Ta₃Nb₄VC₂N₆ (Cm) by DFT-r2SCAN => average volume per atom 11 A^3/atom
In₂GaAlP₄ (Cm) by r2SCAN+D4 => average volume per atom 23 A^3/atom
GaAl₂N₃ (P-3m1) by DFT-r2SCAN => average volume per atom 9 A^3/atom
Y₂ScInN₄ (R3m) by DFT-PBEsol => average volume per atom 13 A^3/atom
cubic aluminium arsenide by PBE+D3(BJ) => average volume per atom 23 A^3/atom [experiment: volume = 22.67 Å³/atom (diffraction)]
B20 cobalt monosilicide by PET-OMAD-S (machine-learned potential) => average volume per atom 11 A^3/atom
In₂CS (R3m) by DFT-PBEsol => average volume per atom 21 A^3/atom
Fe₂TeS₃ (Pm) by SevenNet-l3i5 (machine-learned potential) => average volume per atom 15 A^3/atom
Mg₂GaAl₃O₈ (R-3m) by PBE+D3(BJ) => average volume per atom 10 A^3/atom
Ta2C (R-3m) by SevenNet-0 (machine-learned potential) => average volume per atom 14 A^3/atom [experiment: Ta2C (P-3m1): volume = 13.77 Å³/atom (293 K, diffraction)]
GaAl₄As₅ (Cm) by MACE-MPA-0 (machine-learned potential) => average volume per atom 23 A^3/atom
3R-molybdenum(IV) selenide (R3m) by PET-OMat-S+D3(BJ) (machine-learned potential) => average volume per atom 20 A^3/atom
rocksalt indium(III) phosphide (Fm-3m) by MACE-MPA-0 (machine-learned potential) => average volume per atom 21 A^3/atom [experiment: InP (F-43m): volume = 25.27 Å³/atom (diffraction)]
Li₂ZnCdP₂ (P-4m2) by DFT (LDA) => average volume per atom 16 A^3/atom
boron nitride (P-6m2) by DFT (LDA) => average volume per atom 8 A^3/atom [experiment: BN (F-43m): volume = 5.91 Å³/atom (diffraction)]
antiperovskite Gd₃AlC by DFT-PBE => average volume per atom 24 A^3/atom
columbite titania by DFT-r2SCAN => average volume per atom 10 A^3/atom [experiment: TiO2 (P42/mnm): volume = 10.41 Å³/atom (diffraction)]
AgCu₂ (P-3m1) by EAM (force field) => average volume per atom 14 A^3/atom
chalcopyrite cadmium silicon diarsenide (I-42d) by PBE+D3 => average volume per atom 24 A^3/atom
Cd₄Se₃Te (Pmm2) by PET-OMat-S (machine-learned potential) => average volume per atom 31 A^3/atom
Si₃Ge₃N₈ (R-3m) by DFT-r2SCAN => average volume per atom 9 A^3/atom
tetragonal zirconium trialuminide by PET-OMAD-S (machine-learned potential) => average volume per atom 17 A^3/atom [experiment: volume = 17.34 Å³/atom (diffraction)]
MgZnSe₂ (P3m1) by DFT-PBE => average volume per atom 25 A^3/atom
Sr2Pb2Bi3Cl3 (Cm) by PET-MAD-S 1.6 (machine-learned potential) => average volume per atom 34 A^3/atom
zinc-blende GaP (F-43m) by DFT-r2SCAN => average volume per atom 20 A^3/atom [experiment: volume = 20.24 Å³/atom (diffraction)]
CuPt-ordered In2AsSb (R3m) by PET-OMat-S (machine-learned potential) => average volume per atom 33 A^3/atom
FeCoPt (Imm2) by DFT-PBEsol => average volume per atom 12 A^3/atom
ZrHf3O8 (Cmmm) by DFT-r2SCAN => average volume per atom 13 A^3/atom
layered hexagonal aluminium nitride by PET-MAD-S 1.6 (machine-learned potential) => average volume per atom 10 A^3/atom [experiment: AlN (P63mc): volume = 10.43 Å³/atom (diffraction)]
TiNi₄As₂ (P4₂/mnm) by DFT-PBEsol => average volume per atom 13 A^3/atom
HfTaV₄ (R-3m) by PW91 => average volume per atom 16 A^3/atom
rocksalt ytterbium monotelluride by DFT-PBEsol => average volume per atom 29 A^3/atom [experiment: volume = 32.25 Å³/atom (diffraction)]